Cr2OSeBr2 (space group Pmmn), external pressure of 1 GPa; HISS; maximum site-projected spin moment 2.938 μB
InFeGaF6 (space group C2), ferromagnetic alignment; PBEsol+U (remark: doubtful: the cell isn't fully relaxed); maximum site-projected spin moment 3.458 μB
Ta2CrMn3 (space group R-3m), spins 120° order; LDA; maximum site-projected spin moment 0.000 μB
LaAlRu2O6 (space group R3), on the lattice of LaScRu2O6; HSE03; maximum site-projected spin moment 0.989 μB
CrSCl (space group P3m1), external pressure of 6 GPa; HLE17; maximum site-projected spin moment 3.312 μB
W3VSe8 (space group P-6m2), +1.6% biaxial strain in the (10-10) plane, other dimensions held; MS0; maximum site-projected spin moment 1.148 μB
Mn3NbZn8 (space group P3m1); vdW-DF2 (remark: doubtful: the result may owe much to the strain of another method's geometry); maximum site-projected spin moment 3.471 μB
spinel Ni2GeO4, uniaxial [110] strain of -1.5%; PBEsol; maximum site-projected spin moment 1.540 μB; strain energy 1.518 meV atom⁻¹; tension-positive uniaxial stress -3.109 GPa [experiment: unstrained Ni2GeO4 (spinel, Fd-3m): ordered moment = 2.2 μB (for Ni, neutron diffraction)]
Mg5CoNi2O8 (space group P4/mmm); r2SCAN+rVV10 (remark: not the ground state); maximum site-projected spin moment 2.632 μB
Gd2CN2O2 (space group P-3m1), -0.8% (0001) biaxial strain; r²SCAN; maximum site-projected spin moment 6.752 μB; strain energy 1.456 meV atom⁻¹; mean in-plane stress (negative in compression) -1.737 GPa
Ba3IrO6 (space group C2/m), +1.2% (010) biaxial strain; vdW-DF-cx; maximum site-projected spin moment 1.441 μB
MoPO5 (space group C2/c), at 6 GPa; r²SCAN; maximum site-projected spin moment 0.942 μB
Rb4MoS4 (space group P-43m), applied [110]–[001] shear of +3.6%; rSCAN; maximum site-projected spin moment 1.180 μB
MnInAsSe (space group R3m); LAK (remark: not the ground state); maximum site-projected spin moment 4.446 μB
Sr2MnZnO2SeS (space group P3m1); SOGGA; maximum site-projected spin moment 4.250 μB
LuVNO (space group P4/mmm); WC; maximum site-projected spin moment 2.330 μB
ZnCuMo2O8 (space group P-1), external pressure of 4 GPa; PBEsol; maximum site-projected spin moment 0.556 μB
K3MnCl5 (space group I4/mcm), spin-polarized, FM; MGGAC; maximum site-projected spin moment 4.489 μB
NpCl3 (space group P63/m), +1.5% uniaxial strain along [0001], other dimensions held; PBEsol; maximum site-projected spin moment 3.935 μB; strain energy 0.893 meV atom⁻¹; tension-positive uniaxial stress 1.011 GPa
Ba2LaRuO6 (space group R-3), uniaxial [0001] strain of +1%; r²SCAN; maximum site-projected spin moment 2.101 μB; strain energy 0.446 meV atom⁻¹; tension-positive uniaxial stress 1.010 GPa [experiment: unstrained Ba2LaRuO6 (P-1): ordered moment = 1.96 μB (powder, for Ru, neutron diffraction)]
MgV5O12 (space group C2), uniaxial [100] strain of -1%; HSE12s; maximum site-projected spin moment 2.298 μB; strain energy 0.381 meV atom⁻¹; tension-positive uniaxial stress -0.917 GPa
MoGaOF2 (space group P4/mmm); MS0 (remark: doubtful); maximum site-projected spin moment 0.956 μB
Ce2Li2O2TeS (space group Imma); HSEsol; maximum site-projected spin moment 0.964 μB
Sc3Ag3ReSe8 (space group R-3m); r²SCAN (remark: doubtful); maximum site-projected spin moment 2.135 μB